Simulation summary

compound, space group, case, expt., theory, remark, result
laffittite (AgHgAsS3), -, -, -, r2SCAN meta-GGA, -, average distance from Hg to its 4 nearest neighbors 2.643 angstrom
InAl2PAs2, No. 44, -, -, DFT (PBE), -, computed width of the largest electronic gap close to E_F 1.121 eV; computed E_LUMO − E_HOMO 1.121 eV
MgMnGe, P4/nmm, "(001) surface, 19.3 Å film", -, DFT (PBE), doubtful: it includes the strain energy of another functional's geometry, surface energy γ 0.94 J/m^2
In3PAs2, P3m1, "(11-20) surface, 6.5 Å film", -, DFT (PBE), -, ionization potential (IP) 5.02 eV
beta-tin nitride, -, -, "Sn3N4 (Fd-3m): bulk modulus = 158 GPa (powder, high-pressure X-ray diffraction in argon)", MACE-MPA-0 (machine-learned potential), -, bulk modulus K 128 GPa
(0001)-oriented hexagonal close-packed silver surface, -, 11.7 Å thick, Ag (Fm-3m): mean surface energy = 1.14 J/m² (crystal-vapour), PBE+D3(BJ), doubtful: it includes the strain energy of another functional's geometry, surface energy γ 1.39 J/m^2
rhombohedral bismuth selenide, No. 166, "two-dimensional structure, 2L", -, PBE+D3(BJ), doubtful, hole conductivity effective mass (directional harmonic mean) 0.422 mₑ
(110)-oriented TiSnSe4 surface, No. 74, 7.8 Å thick, -, DFT (PBEsol), -, ionization potential (IP) 5.72 eV
(001)-oriented B20 PtGa surface, -, 7.5 Å thick, -, DFT (PBE), -, surface energy γ 0.97 J/m^2
CaZrSi2, Amm2, "(010) surface, 6.1 Å film", -, r2SCAN meta-GGA, -, workfunction 3.78 eV
BSb, -, sheet, -, HSEsol, -, CBM depth below vacuum 4.20 eV
HfSeTe, No. 156, -, -, r2SCAN meta-GGA, doubtful: it includes the strain energy of another functional's geometry, formation energy from the elements -1.25 eV/atom
HfTiNbN3, I4mm, "(110) surface, 4.4 Å film", -, DFT (PBEsol), -, electronic density of states near the Fermi level (within about 0.2 eV) 0.506 states/eV per atom
SnPtSe4, No. 10, "substitutional indium on the tin site, 1-in-4 replacement", -, r2SCAN+D3(BJ), -, substitutional energy 0.14 eV
Ge2SeS3, Cm, -, -, PET-OMAD-S (machine-learned potential), doubtful: it includes the strain energy of another functional's geometry, enthalpy of mixing ΔH_mix from the Ibam end members GeSe2 and GeS2 2.515 meV atom⁻¹
In3NPAs, Cm, -, -, MACE-MPA-0+D3(BJ) (machine-learned potential), -, bulk modulus K 76 GPa